| formula | space group | method | volume [Å³ per atom] | expt. |
|---|---|---|---|---|
| tetragonal CaLi2Si | P4/mmm | DFT (PBE) | 20.9 | - |
| rhombohedral GeSi3 | R-3 | PET-MAD-S 1.6 (machine-learned potential) | 19.0 | - |
| orthorhombic Ge3SiSn2 | Imm2 | PET-OMAD-S (machine-learned potential) | 26.0 | - |
| monoclinic Co2NiS2Sn2 | C2/m | SevenNet-l3i5 (machine-learned potential) | 16.0 | - |
| orthorhombic Cd2HgS3 | Cmc2_1 | PET-OMat-S+D3(BJ) (machine-learned potential) | 25.5 | - |
| orthorhombic BaO6SrZr2 | Amm2 | DFT (PBEsol) | 14.4 | - |
| tetragonal AsIn2P | P-4m2 | SevenNet-l3i5 (machine-learned potential) | 28.0 | - |
| ScCdGaC2 | P-4m2 | DFT (r2SCAN) | 15.6 | - |
| TaNbCo3Ga | P-6m2 | DFT (PBE) | 13.3 | - |
| Ge2N2O | Cmc21 | SevenNet-l3i5 (machine-learned potential) | 14.2 | volume 13.68 Å³/atom (diffraction) |
| cubic AgCuNiSn | F-43m | PET-MAD-S 1.6 (machine-learned potential) | 14.9 | - |
| Ni6CuInAu4 | Pmm2 | PET-OMat-S (machine-learned potential) | 15.9 | - |
| PbFCl-type OSZr | - | MACE-MPA-0 (machine-learned potential) | 13.9 | OSZr (P213): volume 15.40 Å³/atom (diffraction) |
| cubic TeZn | - | PET-MAD-S 1.6+D3(BJ) (machine-learned potential) | 28.0 | volume 28.22 Å³/atom (diffraction) |
| hexagonal CoFe | P-6m2 | MACE-MPA-0 (machine-learned potential) | 11.6 | CoFe (Pm-3m): volume 11.66 Å³/atom (diffraction) |
| orthorhombic Ge2HfO16SiSn4 | Fmmm | DFT (PBE) | 11.3 | - |
| Ca6CoNiTi2O12 | R32 | rigid-ion Morse (force field) | 12.2 | - |
| monoclinic AlInN2 | Cm | DFT (r2SCAN) | 12.8 | - |
| monoclinic Al6PSb5 | Pm | DFT (r2SCAN) | 27.9 | - |
| tetragonal GeHfN8Si4 | I-4 | PET-MAD-S 1.6 (machine-learned potential) | 10.7 | - |
| rhombohedral Bi2KLiO6 | R32 | MACE-MPA-0+D3(BJ) (machine-learned potential) | 13.8 | - |
| trigonal Hf2O9Pb3Ti | P3m1 | DFT (PBEsol) | 13.4 | - |
| monoclinic O2Zr | - | rigid-ion Morse (force field) | 11.8 | volume 11.73 Å³/atom (298 K, diffraction) |
| orthorhombic Co3Re | Imm2 | DFT (PBE) | 11.7 | - |
| orthorhombic O6Sr2TiZr | Pmm2 | DFT (PBE) | 13.6 | - |
| Cd2V2O7 | C2/m | DFT (PBEsol) | 14.0 | Cd2V2O7 (P-1): volume 12.79 Å³/atom (296 K, diffraction) |
| tetragonal LiNa2Te3Tl | P4/mmm | DFT (PBEsol) | 32.9 | - |
| orthorhombic O8Si3Sn | Pmmm | DFT (PBE) | 9.2 | - |
| ReO3-type O3W | - | DFT (r2SCAN) | 13.8 | O3W (P21/c): volume 13.22 Å³/atom (diffraction) |
| tetragonal C2Hf3N2Ti | P4mm | PET-OMAD-S (machine-learned potential) | 11.4 | - |
| monoclinic SiSn3 | Cm | GFN1-xTB (tight binding) | 30.7 | - |
| monoclinic GePt8Si7 | Pm | DFT (PBE) | 15.6 | - |